tetragonal SnS (tin monosulfide) (P4/nmm) by optB86b-vdW -> volume 25.0 Å³/atom; vs experiment: SnS (Pnma): volume = 24.31 Å³/atom (diffraction)
orthorhombic B12Li5Si2 (Cmcm), ISPIN = 1 by r2SCAN meta-GGA -> volume 10.6 Å³/atom
tetragonal Ra4Sn (P4/nbm) by r2SCAN meta-GGA -> volume 62.8 Å³/atom
Ti3VAl2N2 (P3m1) by DFT (PBEsol) -> volume 12.5 Å³/atom
tetragonal Ba5O4 (I4/m) by r2SCAN+rVV10 -> volume 23.9 Å³/atom
Sr3Cr2O5 (Immm) by r2SCAN meta-GGA -> volume 14.3 Å³/atom
NdCr19O48 (P1) by r2SCAN+U -> volume 14.3 Å³/atom
tetragonal Nb4NiZr4 (I4/mmm) by r2SCAN meta-GGA -> volume 19.2 Å³/atom
cubic Cd12InNa (Fm-3c) by r2SCAN meta-GGA -> volume 23.9 Å³/atom
SrCaSn2O6 (Pmmn) by HSE06 hybrid DFT -> volume 12.7 Å³/atom
Bi2S3 (Pnma) by HSE06+D3 -> volume 23.6 Å³/atom; vs experiment: volume = 24.91 Å³/atom (diffraction)
MAB phase AlB2Mo2 by r2SCAN+rVV10 -> volume 11.0 Å³/atom
orthorhombic Pd2PoRb4SSe2 (Pmm2) by vdW-DF3-opt2 -> volume 30.1 Å³/atom
monoclinic Al2As4HgSi3 (C2) by r2SCAN+rVV10 -> volume 22.6 Å³/atom
rhombohedral Bi8Cu3LiTe2 (R-3m) by r2SCAN+rVV10 -> volume 28.8 Å³/atom
orthorhombic Cu3GaHgSiTe8Zn2 (P222) by HSE06 hybrid DFT -> volume 28.3 Å³/atom
tetragonal As4CaMgSi2 (I-4) by r2SCAN meta-GGA -> volume 24.0 Å³/atom
α-germanium telluride (R3m) by r2SCAN meta-GGA -> volume 28.0 Å³/atom; vs experiment: GeTe (Fm-3m): volume = 26.81 Å³/atom (diffraction)
CsCr3S3 (Fmmm) by r2SCAN meta-GGA -> volume 24.4 Å³/atom
trigonal Al2Ir3Mn (P-3m1) by r2SCAN meta-GGA -> volume 13.6 Å³/atom
orthorhombic B5CMg3 (Amm2) by r2SCAN meta-GGA -> volume 9.1 Å³/atom
LiLaMg2 (P42/mmc) by r2SCAN meta-GGA -> volume 25.8 Å³/atom
monoclinic FeO6V2 (C2/c) by r2SCANh -> volume 13.7 Å³/atom
tetragonal B2Co2Er (I4/mmm) by r2SCAN meta-GGA -> volume 11.4 Å³/atom